Computed values

Within r2SCAN+rVV10, Ag2MgTe2 (space group P-3m1, #164) is found to have an average volume per atom of 25 Å^3/atom.

Ga8Ti7RuO28 (space group P1, #1) was studied in hybrid DFT (HSE06), where its average volume per atom equals 13 Å^3/atom.

Cu2CdO4 (space group Fddd, #70) was studied in DFT (r2SCAN), where its average volume per atom equals 12 Å^3/atom.

Within r2SCAN+rVV10, K2Ba5Mg4Mn8As12 (space group I4/mmm, #139) is found to have an average volume per atom of 24 Å^3/atom.

Within DFT (r2SCAN), TeO3 (tellurium(VI) oxide) (space group Im-3, #204) is found to have an average volume per atom of 12 Å^3/atom. Experimentally, TeO3 (R-3c) has a volume of 11.35 Å³/atom (diffraction).

Within DFT (r2SCAN), Lu2GeO5 (space group C2/c) is found to have an average volume per atom of 14 Å^3/atom.

Within DFT (r2SCAN), Cu6IrO8 (space group P2/m, #10) is found to have an average volume per atom of 12 Å^3/atom.

NaCoTiO4 (space group P-1, #2) was studied in DFT (r2SCAN), where its average volume per atom equals 11 Å^3/atom.

Within DFT (r2SCAN), K2BiPaO6 (space group Fm-3m, #225) is found to have an average volume per atom of 15 Å^3/atom.

Within r2SCAN+rVV10, CsK7Si8 (space group P23, #195) is found to have an average volume per atom of 32 Å^3/atom.

Y5Ag2Sb2 (space group Cmce, #64) was studied in r2SCAN+rVV10, where its average volume per atom equals 27 Å^3/atom.

Within DFT (r2SCAN), Zn2Hf4N3 (space group P63/mmc, #194) is found to have an average volume per atom of 14 Å^3/atom.

PrIF2 (space group P-3m1, #164) was studied in r2SCAN+rVV10, where its average volume per atom equals 24 Å^3/atom.

Within DFT (PBEsol), TaRh4In3 (space group Pmmn) is found to have an average volume per atom of 16 Å^3/atom.

Within r2SCAN+U, Ti22Ta2O49 (space group Pmm2, #25) is found to have an average volume per atom of 11 Å^3/atom.

Ba2FeWO8 (space group I-4, #82) was studied in DFT (r2SCAN), where its average volume per atom equals 16 Å^3/atom.